Computed values

With HSE06, we obtain for In<sub>6</sub>Te<sub>2</sub>SeS<sub>12</sub> in No. 87 an atomic volume of 26.5 Å3/atom. Experiment gives Cs2TeCl6 (Fm-3m) a volume of 31.65 Å³/atom (diffraction). Calculations on vacancy-ordered double perovskite Cs<sub>2</sub>TeCl<sub>6</sub> with HSE06 yield an atomic volume of 34.3 Å3/atom. Calculations on CoZnAg<sub>2</sub>TeO<sub>6</sub> in No. 5 with MACE-MPA-0 (machine-learned potential) yield an atomic volume of 14.8 Å3/atom. With r²SCAN+rVV10, we obtain for Ga<sub>2</sub>MnTiY<sub>2</sub>B in No. 8 an atomic volume of 18.9 Å3/atom.